{"compound": "EuAg2Si2", "space_group": "I4/mmm", "method": "optPBE-vdW", "net magnetization [μB per atom]": 1.4}
{"compound": "Mo₃Al", "space_group": "Cmcm", "system": "cell parameters taken from Ta₃Al", "method": "r2SCAN", "average nearest-neighbor distance [Å]": 2.700, "⟨dNN⟩ (Mo site, 14-fold coordination) [Å]": 3.037}
{"compound": "ordered MoS₁.₇₅Te₀.₂₅", "space_group": "R3m", "method": "BLYP", "near-Fermi-level density of states (DOS, window half-width ≈ 0.4 eV) [states/eV per atom]": 0.680}
{"compound": "In₆AlAs₆P", "space_group": "R3m", "method": "r²SCAN+D3(BJ)", "remark": "doubtful: it includes the strain energy of another functional's geometry", "formation enthalpy [eV per atom]": -0.4}
{"compound": "Ga4NAs2P", "space_group": "I-42m", "method": "HSE06", "computed smallest direct gap [eV]": 0.961}
{"compound": "ordered Si₀.₅Ge₀.₅", "space_group": "Fmmm", "system": "at 2 GPa", "method": "PBEsol", "remark": "without LO-TO splitting", "highest Γ-point phonon frequency [cm⁻¹]": 500, "lab value": "Si0.5Ge0.5 (diamond-type random alloy, Fd-3m): highest zone-centre phonon 490 cm⁻¹ (film, 300 K, Raman scattering)"}
{"compound": "BaSc₂Ag₃", "space_group": "P4/mmm", "method": "mBEEF", "formation enthalpy [eV per atom]": -0.3}
{"compound": "Na₃In₃SeS₅", "space_group": "P31m", "system": "at 2 GPa", "method": "PBEsol", "minimum optical phonon frequency ω_min at the Γ point (imaginary modes negative) [cm⁻¹]": 83.77}
{"compound": "CsNa₂SbSeS₃", "space_group": "Cm", "method": "r2SCAN", "minimum optical phonon frequency ω_min at the Γ point (imaginary modes negative) [cm⁻¹]": 45.75, "average electronic part of the relative permittivity": 3.714, "direction-averaged n(0)": 1.927}
{"compound": "tetragonal germania", "system": "+1.8% [001]/[100] shear strain", "method": "DSH", "remark": "doubtful: the cell may not be fully relaxed", "computed smallest direct gap [eV]": 5.122, "lab value": "unstrained GeO2 (rutile, P42/mnm): band gap 4.68 eV (10 K, optical absorption)"}
{"compound": "AlGaSnI6", "space_group": "R3", "method": "PBEsol+D3(BJ)", "cell volume per atom [Å³ per atom]": 35}
{"compound": "MnNi₅", "space_group": "Cmmm", "method": "PBEsol", "bulk modulus [GPa]": 209}
{"compound": "HfRhNiCu", "space_group": "Pmmm", "method": "PBEsol", "minimum optical phonon frequency ω_min at the Γ point (imaginary modes negative) [cm⁻¹]": 133.8}
{"compound": "Sc₃ZnAl₂", "space_group": "P4/mmm", "system": "under biaxial strain of +1.5% in the (110) plane", "method": "r2SCAN", "remark": "without LO-TO splitting", "highest Γ-point phonon frequency [cm⁻¹]": 280}
{"compound": "KGeP", "space_group": "P3m1", "method": "r2SCAN", "formation enthalpy [eV per atom]": -0.4}
{"compound": "B-type yttria", "system": "+2.25% [100]/[010] shear strain", "method": "HSE06", "computed band gap [eV]": 5.6, "lab value": "unstrained Y2O3 (cubic, Ia-3): band gap 5.6 eV"}
{"compound": "HfScZnGa", "space_group": "F4̄3m", "method": "r2SCAN", "computed band gap [eV]": 0.0}
{"compound": "NiCu₂In", "space_group": "P4/mmm", "system": "cell parameters taken from NiCu₂Al", "method": "optB86b-vdW", "near-Fermi-level density of states (DOS, window half-width ≈ 0.2 eV) [states/eV per atom]": 0.425, "average Fermi velocity [10⁵ m/s]": 6.571, "largest local magnetic moment (spin contribution) [μB]": 0.000}
{"compound": "InAl₂As₃", "space_group": "Imm2", "system": "under biaxial strain of -2.4% in the (001) plane", "method": "HSE12", "computed band gap [eV]": 2.1}
{"compound": "MgCd₅ZnTe₇", "space_group": "R3m", "method": "r2SCAN", "formation enthalpy [eV per atom]": -0.6}
{"compound": "YAgSe₂", "space_group": "C2/m", "system": "under biaxial strain of -1% in the (010) plane", "method": "PBEsol", "cell volume per atom [Å³ per atom]": 24}
{"compound": "ordered Ge₀.₁₂₅Si₀.₈₇₅", "space_group": "Pmm2", "method": "r2SCAN", "speed of sound (shear waves, polycrystal) [km/s]": 4.977, "elastic-constant Debye temperature TD [K]": 599.3}
{"compound": "ordered Mg₁.₅Zn₀.₅TiO₄", "space_group": "R3̄m", "method": "PBEsol", "static dielectric constant ε0": 11}
{"compound": "CdHgTe2", "space_group": "P-4m2", "method": "PET-OMat-S (machine-learned potential)", "lattice thermal conductivity (κxx + κyy + κzz)/3 at 300 K [W m-1 K-1]": 1.583, "basal-plane (⊥ c) lattice thermal conductivity at T = 300 K [W m-1 K-1]": 1.678, "lattice thermal conductivity parallel to c (300 K) [W m-1 K-1]": 1.392, "isotropic average of the lattice thermal conductivity tensor at 300 K in the absence of isotopic disorder [W m-1 K-1]": 1.589}
{"compound": "Y6C3Se2S", "space_group": "C2/m", "system": "+1% biaxial strain in the (001) plane", "method": "mBEEF", "computed smallest direct gap [eV]": 0.692}
{"compound": "Ta2NbSb", "space_group": "P42/mmc", "method": "PBEsol", "minimum optical phonon frequency ω_min at the Γ point (imaginary modes negative) [cm⁻¹]": 91.49, "phonon-limited in-plane resistivity ρab at 300 K [μΩ·cm]": 54.25, "300 K lattice-scattering resistivity along c [μΩ·cm]": 47.74, "electron-phonon coupling constant λ": 0.294, "300 K electron mean free path [nm]": 6.421}
{"compound": "InGaAl₄P₆", "space_group": "P3m1", "system": "under biaxial strain of -2% in the (0001) plane", "method": "HSE06", "computed band gap [eV]": 1.5}
{"compound": "HfCl₃Br", "space_group": "Pmn2₁", "method": "r²SCAN+D3(BJ)", "theoretical density [g/cm^3]": 3.653, "average nearest-neighbor distance [Å]": 2.330, "unit-cell edge length a [Å]": 7.763, "b-axis length [Å]": 6.797, "lattice parameter c [Å]": 6.284, "⟨dNN⟩ (Hf site, 4-fold coordination) [Å]": 2.338}
{"compound": "Sr2Pt2Si3Ge3", "space_group": "C2", "method": "r²SCAN+SOC", "near-Fermi-level density of states (DOS, window half-width ≈ 0.4 eV) [states/eV per atom]": 0.289}
{"compound": "ZrPd", "space_group": "P4/nmm", "method": "PET-OMat-S (machine-learned potential)", "cell volume per atom [Å³ per atom]": 19}
{"compound": "CuCdAs", "space_group": "P6₃mc", "method": "LDA", "cell volume per atom [Å³ per atom]": 20}
{"compound": "titanium monosilicide", "space_group": "P4/mmm", "system": "cell parameters taken from TiAl", "method": "PBEsol", "minimum optical phonon frequency ω_min at the Γ point (imaginary modes negative) [cm⁻¹]": 159.8}